Task: estimate the r²SCAN result for LaHf$_{3}$N$_{4}$ (lanthanum hafnium nitride) in No. 166.
Answer: atomic volume 12.9 Å³ per atom

Task: estimate the r²SCAN result for Ba$_{16}$HfSn$_{7}$S$_{32}$ (barium hafnium tin sulfide) in No. 1.
Answer: r2SCAN-calculated ε$_{inf}$ 4.92

Q: What does r²SCAN give for DyAlO$_{3}$ (dysprosium aluminate) in No. 62 (remark: 4f moments left out)?
A: The magnetic moment is 0.00 Bohr magnetons per atom.

Task: estimate the r²SCAN result for the (20-21) surface of Nb4GaC2 in P63/mmc.
Answer: surface energy per unit area 2.44 J m⁻²

Q: What does HSE give for AsAuN$_{2}$ in No. 122?
A: The theoretical smallest direct gap is 0.72 eV.

Task: estimate the r²SCAN result for Ti3TlN in Pm-3m.
Answer: maximum atomic magnetic moment μ$_{max}$ 0.48 μ_B, saturation magnetisation μ_0M_s 0.00 T, magnitude of the spin polarisation P at the Fermi energy 0.00 % and energy of the lowest non-ferromagnetic order relative to the ferromagnetic state -14 meV per magnetic atom

Q: What does HSE give for CsTbSe$_{4}$ (cesium terbium selenide) in No. 125 (remark: 4f levels left out)?
A: The theoretical smallest direct gap is 1.96 eV and the bandgap calculated with spin–orbit coupling (SOC) is 1.26 eV.

Q: What does r²SCAN give for ordered Ta$_{2.5}$Nb$_{2.5}$Mo in No. 12?
A: The density is 12.30 g/cc, the energy relative to the most stable decomposition products is 31 meV atom⁻¹, the cohesive energy (E$_{coh}$) is 6.98 eV/atom and the N(E$_{F}$) is 1.12 per eV per atom.

Q: What does a Pourbaix diagram (r2SCAN, with tabulated energies of ions and oxides) give for Ba$_{2}$CaO$_{6}$Se in No. 225 (pH: 7)?
A: The Pourbaix decomposition energy at pH 7 and 1.23 V is 0.37 eV/atom, the dissolved plus gaseous atom fraction on an O- and H-free basis (pH = 7, E = 1.23 V) is 100 % and the Pilling–Bedworth ratio for the O-containing solids formed at pH 7 and 1.23 V is 0.0.

Task: estimate the LDA result for Sc$_{4}$HfN$_{4}$ (scandium hafnium nitride) in No. 87.
Answer: ΔE$_{f}$ -2.05 eV/atom

Q: What does the RPA on formation and cohesion (on r2SCAN's orbitals) give for CNTi$_{2}$ in No. 166?
A: The E$_{coh}$ (RPA) is 6.65 eV/atom.

Task: estimate the r2SCAN+rVV10 result for ordered BeGeAs$_{0.5}$P$_{1.5}$(001) in No. 5.
Answer: surface energy per unit area 1.25 J m⁻²

Task: estimate the HSE result for SrHf$_{4}$N$_{6}$ (strontium hafnium nitride) in No. 12.
Answer: theoretical smallest direct gap 1.01 eV and bandgap calculated with spin–orbit coupling (SOC) 0.99 eV

Task: estimate the r²SCAN result for Y$_{6}$Ir$_{5}$ intermetallic in No. 71.
Answer: shear elastic modulus 47 GPa and modulus of elasticity 125 GPa

Q: What does r²SCAN give for VMoC (vanadium molybdenum carbide) in No. 156?
A: The shear elastic modulus is 153 GPa and the modulus of elasticity is 383 GPa.

Task: estimate the r²SCAN result for the (3 1 0) surface of filled skutterudite PrRu₄As₁₂.
Answer: surface energy per unit area 1.30 J m⁻²

Q: What does r²SCAN give for BaPd$_{2}$SnSb (barium palladium tin antimonide) in No. 11?
A: The atomic volume is 24.4 Å³ per atom.

Task: estimate the optB86b-vdW result for alpha-germanium selenide.
Answer: atomic volume 23.2 Å³ per atom
When GeSe (Pnma) is measured, the volume is 22.57 Å³/atom (diffraction).

Task: estimate the HSE result for Ca16Al24Cr3O60(SO4) in I-4.
Answer: theoretical bandgap energy 4.24 eV

Task: estimate the RPBE result for the (100) surface of OsSe2 in Pa-3.
Answer: carbon adsorption energy calculated with the RPBE functional 3.20 eV

Q: What does r2SCAN+rVV10 give for KNH2 in P21/m?
A: The density is 1.81 g/cc, the energy relative to the most stable decomposition products is -100 meV atom⁻¹ and the cohesive energy (E$_{coh}$) is 3.05 eV/atom.
As measured, it has a density of 1.64 g/cm³ (298 K).

Q: What does r2SCAN+rVV10 give for Sr (strontium) in No. 221 (spin-paired calculation)?
A: The ΔE$_{f}$ is 0.05 eV/atom.

Task: estimate the r²SCAN result for CdZn4O5 in Cc.
Answer: magnetic moment 0.00 Bohr magnetons per atom

Task: estimate the HSE result for RbCu$_{3}$S$_{2}$ (rubidium copper sulfide) in No. 164.
Answer: theoretical smallest direct gap 2.79 eV and bandgap calculated with spin–orbit coupling (SOC) 2.48 eV